DFT results

When LaLuO3 (Pnma) (-1.2% biaxial strain in the (100) plane) is calculated with SevenNet-0 (machine-learned potential), the atomic volume is 14.5 A^3/atom.

Measurements on unstrained CaTi2O4 (Cmcm) find a volume of 10.87 Å³/atom (diffraction). When CaTi2O4 (Cmcm) (biaxial ε_∥ = +1%, (001) plane) is calculated with PET-MAD-S 1.6 (machine-learned potential), the atomic volume is 10.8 A^3/atom.

We ran rev-vdW-DF2 on HfSn4S8Se2 (C2/m) and found that its atomic volume is 23.7 A^3/atom.

When unstrained SiC (R3m) is measured, the volume is 10.33 Å³/atom (diffraction). When 27H-SiC (uniaxially strained by +1% along [11-20]) is calculated with r2SCAN meta-GGA, the atomic volume is 10.4 A^3/atom.

Experimentally, unstrained FeSi2 (P4/mmm) has a volume of 12.47 Å³/atom (diffraction). When CaF2-type FeSi2 (biaxial ε_∥ = +1.5%, (111) plane) is calculated with MS-B86bl, the atomic volume is 12.9 A^3/atom.

In the lab, CoPt (P4/mmm) shows a volume of 13.34 Å³/atom (diffraction). When fct CoPt is calculated with OFR2, the atomic volume is 13.0 A^3/atom.

Measurements on unstrained C4Cl4S3 (P-1) find a volume of 21.18 Å³/atom (180 K, diffraction). We ran r²SCAN+D3(BJ) on C4Cl4S3 (P-1) (biaxial ε_∥ = +1.5%, (001) plane) and found that its atomic volume is 21.2 A^3/atom.

When ordered Y3Ru2Zn0.5Cd0.5 (P4/mmm) (pressure: 1 GPa) is calculated with DFT (PBEsol), the atomic volume is 20.2 A^3/atom.